Calculations on SbAs3Te6 in P2_1/m, #11 with r²SCAN+rVV10 yield a bulk modulus of 25 GPa.

With DFT (r2SCAN), we obtain for V5Mn4Ru in P4/mmm, #123 (no spin) a bulk modulus of 264 GPa.

With DFT (r2SCAN), we obtain for cubic perovskite CaSnO3 in Pm-3m a bulk modulus of 172 GPa. Measurements on CaSnO3 (Pnma) find a bulk modulus of 166 GPa (powder, ultrasonic interferometry).

Calculations on LuTiSbO6 in P312, #149 with DFT (r2SCAN) yield a bulk modulus of 170 GPa.

Calculations on Zr2TiN3 in Immm, #71 with DFT (r2SCAN) yield a bulk modulus of 265 GPa.

With DFT (r2SCAN), we obtain for NbMn2B4 in Immm, #71 a bulk modulus of 254 GPa.

Calculations on Ti3Cu4Ga4 in Immm with DFT (r2SCAN) yield a bulk modulus of 135 GPa.

With DFT (r2SCAN), we obtain for DyScSb in P4/nmm a bulk modulus of 75 GPa.

With DFT (r2SCAN), we obtain for YCu2Te3 in C2/m, #12 a bulk modulus of 35 GPa.

With DFT (r2SCAN), we obtain for NaSrAs in P-62m a bulk modulus of 37 GPa.

Calculations on NbSbO5 in Cc with DFT (r2SCAN) yield a bulk modulus of 39 GPa.

With r²SCAN+rVV10, we obtain for Sc5SiTe4 in I4/m, #87 a bulk modulus of 66 GPa.

Calculations on La2SiO2 in I4/mmm with r²SCAN+rVV10 yield a bulk modulus of 61 GPa.

Calculations on BaRhBi in C2/m, #12 with DFT (PBEsol) yield a bulk modulus of 42 GPa.

Calculations on WTeS in P-3m1, #164 with r²SCAN+rVV10 yield a bulk modulus of 46 GPa.

Calculations on RhZn7 in Fm-3m, #225 with DFT (r2SCAN) yield a bulk modulus of 124 GPa.